Computed values

trigonal TaNb₃C₃Si in P3m1 by MACE-MPA-0 (machine-learned potential) → mean atomic volume 12.6 Å³/atom
monoclinic Tl₃AsSe₂S in Cm by RPBE → mean atomic volume 36.2 Å³/atom
monoclinic Pt₂SSe₃ in Cm, (100) in-plane biaxial strain of -0.8% by LDA → mean atomic volume 18.8 Å³/atom
hexagonal niobium phosphide NbP in P6₃/mmc by r2SCAN → mean atomic volume 15.9 Å³/atom
beta-Sn₃N₄ by PET-OMat-S (machine-learned potential) → mean atomic volume 17.1 Å³/atom
trigonal In₃Te₂S in P-3m1 by PBE → mean atomic volume 28.4 Å³/atom
B2 KI, (110) in-plane biaxial strain of +2.4% by PET-OMAD-S+D3(BJ) (machine-learned potential) → mean atomic volume 35.7 Å³/atom; vs observed: unstrained KI (Fm-3m): volume = 43.78 Å³/atom (diffraction)
FeCo4 in I4/mmm, -1% uniaxial strain along [100] by MACE-MPA-0 (machine-learned potential) → mean atomic volume 11.2 Å³/atom